Computed values

HSE run on orthorhombic Rb2CaS2 in Ibam finished: computed Eg (direct) = 3.89 eV
r²SCAN run on Cs2CaSnO4 in Pnma finished: enthalpy of formation = -2.1 eV per atom
HSE run on double perovskite Rb2NaInF6 finished: computed Eg = 7.8 eV
r²SCAN run on cubic HfRe in Pm-3m finished: hyperbolic bandwidth = 0.00 eV, C* value in CIELAB colour space = 12, lightness L* = 65, color coordinate a* = 6, CIELAB yellow-blue coordinate b* = -10, smallest principal plasma frequency ħω_p = 7.61 eV
r²SCAN run on PrRhC2 in Amm2 finished: volumetric mass density = 7.58 g cm⁻³, E_compound − E_competing phases = 11 meV atom⁻¹, N(EF) = 0.18 per eV per atom
PBEsol, at 300 K with vibrations run on orthorhombic Ni3Si6As2P7 in Imm2 finished: atomic volume at 300 K with phonon contributions (PBEsol) = 17.64 Å³ per atom
PBEsol, for the best-conducting or the mean polarisation run on cubic MgPtSn in F-43m, wavelength: 633, thickness: 10 finished: energy of the lowest-lying plasmon mode for the most conducting or the mean polarization = 2.65 eV
GW (G0W0 from r2SCAN) run on HgCdSiTe4 in I-4 finished: computed Eg = 2.1 eV
r2SCAN+rVV10 run on monoclinic RaTeI in C2/m finished: computed Kane energy at the minimum direct band gap = 0.15 eV
r²SCAN run on TiSnO4 in Cmmm finished: computed Eg = 2.3 eV
HSE run on tetragonal TlF in P4/nmm finished: computed Eg = 3.7 eV
HSE run on triclinic BaHgGe2Se6 in P1 finished: computed Eg = 2.3 eV
r²SCAN run on rhombohedral Sr4O3(O2) in R-3m finished: volumetric mass density = 4.59 g cm⁻³, E_coh per atom = 4.89 eV per atom
Boltzmann equation in r2SCAN run on orthorhombic LiAlSe2 in Pna21 finished: proportion of κL due to wave-like phonon tunnelling at 300 K (Boltzmann equation, r2SCAN) = 1 %, Tr(κL)/3 (r2SCAN, T = 300 K) = 9.17 W/m-K, ratio of κL in the most conductive direction to that in the least conductive at 300 K (Boltzmann transport, r²SCAN) = 1.16, 300 K lattice thermal conductivity (LTC) in the lowest-κ direction from r2SCAN Boltzmann transport calculations = 8.55 W/m-K, mean relative phonon linewidth at 300 K (BTE, r2SCAN) = 1.2 %
r²SCAN run on Heusler LuPd2In finished: net magnetization = 0.0 Bohr magnetons per atom
a calculation of effective masses (r2SCAN on HSE06's structure, without spin-orbit coupling) run on B1 ScN finished: mean hole effective mass mh* = 0.42 m_e, DOS effective mass of electrons mde = 0.73 m_e, electron effective mass in the lightest direction = 0.25 m_e, largest principal value of the conduction-band effective mass tensor = 0.25 m_e, energy separation to the next conduction band at the CBM = 4.85 eV, m*_DOS,h = 0.97 m_e
DD-RSH-CAM with spin-orbit coupling run on tetragonal Rb2CaH4 in I4/mmm finished: computed DD-RSH-CAM direct–fundamental gap difference Eg,dir − Eg = 0.00 eV
r2SCAN+rVV10 run on Pb3Sb2Te2S4 in R-3m finished: static dielectric constant = 134
DD-RSH-CAM with spin-orbit coupling run on cubic LiZnP in F-43m finished: computed DD-RSH-CAM direct–fundamental gap difference Eg,dir − Eg = 0.68 eV
r2SCAN+rVV10 run on rhombohedral SnP2Se6 in R3 finished: V/N = 26 Å³ per atom
GGA-PBEsol run on orthorhombic In(SH)S in Pmn21 finished: volumetric mass density = 4.12 g cm⁻³
r2SCAN, from the Fermi surface run on monoclinic Ta3Ni4P4 in Pm finished: mean intraband plasma frequency = 2.23 eV
r²SCAN run on rhombohedral LiBaCl3 in R-3c finished: V/N = 24 Å³ per atom
optB86b-vdW run on orthorhombic SnO in Pca21 finished: volumetric mass density = 5.82 g cm⁻³, E_compound − E_competing phases = 22 meV atom⁻¹; vs experiment: SnO (tetragonal, P4/nmm): density = 6.446 g/cm³ (273 K)
r²SCAN run on rhombohedral Cu2Al3TaS8 in R-3m finished: V/N = 18 Å³ per atom
GGA-PBEsol run on AuCu3-type YPt3, compare: elements finished: volume V from the PBE functional revised for solids (PBEsol) = 16.76 Å³ per atom, PBEsol formation energy = -0.991 eV per atom; vs experiment: volume = 16.93 Å³/atom (diffraction), formation enthalpy = -347.6 kJ/mol (direct synthesis calorimetry)
HSE run on calcite-type AlBO3 finished: computed Eg = 7.9 eV
GGA-PBEsol run on cubic AgMoO3 in Pm-3m finished: net magnetization = 0.0 Bohr magnetons per atom
PBEsol, Reuss's bound at 300 K run on tetragonal HoPd2Ge2 in P4/nmm finished: PBEsol Reuss bulk modulus KR at 300 K = 121.4 GPa
HSE run on chalcostibite CuSbS2 in Pnma finished: computed Eg = 1.6 eV; vs experiment: band gap = 1.5 eV (direct, p-type)
a calculation of effective masses (r2SCAN on HSE06+D3's structure, without spin-orbit coupling) run on monoclinic Hf5Se2S13 in P21/m finished: mean hole effective mass mh* = 0.83 m_e, DOS effective mass of electrons mde = 1.11 m_e, electron effective mass in the lightest direction = 0.15 m_e, largest principal value of the conduction-band effective mass tensor = 2.33 m_e, energy separation to the next conduction band at the CBM = 0.07 eV, m*_DOS,h = 1.67 m_e
r2SCAN+rVV10 run on Th2AlH4 in I4/mcm finished: V/N = 13 Å³ per atom